Formula & Space group & Case & Theory & Mean atomic volume [A^3/atom] & experiment \\
\hline
cubic Ga₆Hf₂C & No. 225 & - & PET-OMat-S (machine-learned potential) & 17 & - \\
rhombohedral ZnMgSe₂ & No. 166 & -1% uniaxial strain along [0001] & PET-OMat-S (machine-learned potential) & 20 & - \\
monoclinic NbTaLiNaO₆ & No. 5 & - & PET-OMAD-S (machine-learned potential) & 13 & - \\
hexagonal CrSr₃N₃ & No. 176 & at 10 GPa & vdW-DF-cx & 17 & - \\
trigonal AlGaInAs₃ & No. 156 & - & PET-OMat-S (machine-learned potential) & 26 & - \\
monoclinic MnHf₂Ag₂F₁₄ & No. 12 & - & PBE+U & 15 & - \\
orthorhombic Ti₂LaKO₆ & No. 38 & -1% biaxial strain in the (001) plane & PET-MAD-S 1.6 (machine-learned potential) & 12 & - \\
orthorhombic Mo₃WTe₈ & No. 44 & +3.6% uniaxial strain along [001] & rev-vdW-DF2 & 26 & - \\
rhombohedral InGa₄N₅ & No. 166 & -1% biaxial strain in the (0001) plane & DFT (PBEsol) & 10 & - \\
tetragonal SnHfPb₂O₆ & No. 123 & - & revTPSS & 14 & - \\
trigonal Ir₃Ru₄ & No. 156 & -1.5% uniaxial strain along [11-20] & DFT (PBEsol) & 14 & - \\
simple cubic Ge & Pm-3m & - & PW91 & 21 & Ge (Fd-3m): volume 22.64 Å³/atom (298 K, diffraction) \\
ZrTiSi2 & Pmmm & - & DFT (PBE) & 16 & - \\
ZrVS4 & P-3m1 & - & PBE+D3(BJ) & 19 & - \\
trigonal Al₃PAs₂ & No. 156 & - & DFT (PBE) & 23 & - \\
cubic MgOsYLu & No. 216 & - & r2SCAN meta-GGA & 21 & - \\
tetragonal AgSrSeF & No. 129 & - & DFT (PBE) & 21 & - \\
orthorhombic Ge₇Sn & No. 38 & - & DFT (PBEsol) & 24 & - \\
trigonal Mo₃HfN₄ & No. 164 & -1.5% biaxial strain in the (0001) plane & SevenNet-0 (machine-learned potential) & 10 & - \\
hexagonal HfP (hafnium monophosphide) & No. 194 & - & CHGNet 0.3.0 (machine-learned potential) & 18 & - \\
orthorhombic MoNb₇N₈ & No. 25 & +1.6% biaxial strain in the (010) plane & DFT (PBE) & 11 & - \\
HfZrC2 & R-3m & - & DFT (PBEsol) & 12 & - \\
rhombohedral GaScN₂ & No. 166 & - & DFT (PBEsol) & 10 & - \\
C15 Ni₂Ca & - & +2.4% biaxial strain in the (001) plane & DFT (PBE) & 16 & - \\